NiAl3Ge3 (space group P-3m1) by r2SCAN meta-GGA => D_calc 4.45 g/cc, energy relative to competing phases 39 meV atom⁻¹, cohesion energy 4.06 eV per atom, electronic density of states at the Fermi level N(E_F) 0.18 per eV per atom
ordered In0.5Al0.5Se (space group I-42d) by r²SCAN+rVV10 => volume per atom 27.1 Å³ per atom
1T-Sc2CCl2 (space group P-3m1) by r2SCAN meta-GGA => net magnetization 0.00 μB per atom
Cs2Au2CdBi2 (space group I4/mmm) by r2SCAN meta-GGA => D_calc 6.83 g/cc, energy relative to competing phases 138 meV atom⁻¹, cohesion energy 2.24 eV per atom, electronic density of states at the Fermi level N(E_F) 0.04 per eV per atom
Cs4BaI6 (space group R-3c) by r2SCAN meta-GGA => net magnetization 0.00 μB per atom
LiBO2 (space group Cc) by r2SCAN meta-GGA => volume per atom 7.2 Å³ per atom; vs experimental value: LiBO2 (P21/c): volume = 9.26 Å³/atom (diffraction)
FeRh2Al3 (space group P4/mmm) by r2SCAN meta-GGA => G-modulus 101 GPa, Young modulus 251 GPa
NiOs2O6 (space group P42/mnm), transition: Néel by HSE06 fit to orders => Weiss temperature θ from exchange constants fitted to HSE06 spin-configuration energies -1486 K